At the DFT (PBE) level, SeTe₂Y₂ [P6̄m2] shows an orientationally averaged electronic relative permittivity εr,∞ of 7.460 and a long-wavelength refractive index n∞ averaged over polarisation directions of 2.731.

At the DFT (PBEsol) level, PbGeSTe [R3m] shows an E_f of -0.3 eV per atom.

At the DFT (PBEsol) level, BaN₂ [C2/c] (uniaxially strained by -1.2% along [100]) shows an electronic density of states near the Fermi level (within about 0.2 eV) of 0.472 states/eV per atom, a strain energy per atom of 0.405 meV/atom and a uniaxial stress (+ tensile, − compressive) of -0.583 GPa.

At the HSEsol level, SrCa [P4/mmm] shows a calculated Eg of 0.0 eV.

At the HSE06@PBE level, AlGaSe₄Zn [I4̄] shows a calculated lowest direct band-gap energy E_dir of 2.884 eV.

At the LAK level, Ag₅HfSn₂ [Pmm2] shows a calculated Eg of 0.0 eV.

At the SevenNet-0 (machine-learned potential) level, WCrCN [I-4m2] (at 4 GPa) shows an average volume per atom of 10 Å3/atom.

At the DFT (PBEsol) level, ordered GaP₀.₂Sb₀.₈ [I4̄] shows a directionally averaged hole effective mass (harmonic mean) of 0.050 m_0.

At the DFT (PBE) level, CrFeP₂Pt₂ [P6̄2m] shows an E_f of -0.3 eV per atom.

At the r2SCAN meta-GGA level, IrLaP [I4₁md] (-2.25% (110) biaxial strain) shows a min. optical phonon freq. at Γ (imag. as negative) of 75.68 cm^-1.

At the DFT (PBE) level, zincblende NNb [F4̄3m] (remark: doubtful: it includes the strain energy of another functional's geometry) shows a total energy with respect to the NaCl-type structure of 241.8 meV/atom.

At the PET-MAD-S 1.6 (machine-learned potential) level, AlAs₂Ga₃N₂ [Cm] shows an E_f of -0.3 eV per atom.

According to DFT (PBE), cubic Cs3AlF6 [Fm-3m] (+1% uniaxial strain along [111]) has an effective mass of electrons of 0.44 m_0.

At the TPSS level, CuPt-ordered In₀.₅Ga₀.₅Sb [R3m] shows an average volume per atom of 33 Å3/atom.

At the SevenNet-l3i5 (machine-learned potential) level, N₃NbTi₂ [Immm] (under biaxial strain of +2.25% in the (001) plane, other dimensions fixed) shows a strain energy per atom of 21.12 meV/atom and an average in-plane normal stress (+ tensile, − compressive) of 14.41 GPa.

At the DFT (PBE) level, AlCu [P6̄m2] shows an electronic density of states near the Fermi level (within about 0.2 eV) of 0.238 states/eV per atom and a Fermi-surface average of vF of 8.172 10⁵ m/s.

At the DFT (PBE) level, Hf₂O₈SiZr [Cmm2] shows an effective mass of electrons of 0.75 m_0.

According to r2SCAN meta-GGA, GaInSc₂Se₆ [R3] (+1% (0001) biaxial strain) has a strain energy per atom of 1.736 meV/atom and an average in-plane normal stress (+ tensile, − compressive) of 1.198 GPa.

As measured, S2W (single-layer 2H, P63/mmc) has a hole mass of 0.45 m_e (monolayer, doped, 85 K, ARPES). According to GFN1-xTB (tight binding), S₂W [P6₃/mmc] (+3% [112̄0]/[0001] shear strain) has a directionally averaged hole effective mass (harmonic mean) of 0.638 m_0, a strain energy per atom of 0.573 meV/atom and a shearing stress (τ) of 0.321 GPa.

At the DFT-LDA level, S₄SnTa [P3̄m1] shows an electronic density of states near the Fermi level (within about 0.2 eV) of 0.318 states/eV per atom.

At the r2SCAN meta-GGA level, Ir₅Ru₃ [Amm2] (+1.2% (001) biaxial strain) shows an average volume per atom of 14 Å3/atom.

According to DFT (PBEsol), La2CoIn8 [P4/mmm] has an electronic density of states near the Fermi level (within about 0.4 eV) of 0.470 states/eV per atom.

At the DFT (PBEsol) level, Mg4ZrSnO8 [P2/m] shows an E_f of -2.7 eV per atom.

According to DFT (PBEsol), AlGa₂Sb₃ [Imm2] (-3% strain along the [100] axis, no transverse cell relaxation) has a calculated lowest direct band-gap energy E_dir of 0.497 eV.